1. beta-gallium(III) oxide (space group C2/m, monoclinic): MACE-MPA-0 (machine-learned potential) volume per atom 11 Å³ per atom; vs expt.: volume = 10.44 Å³/atom (273 K, diffraction)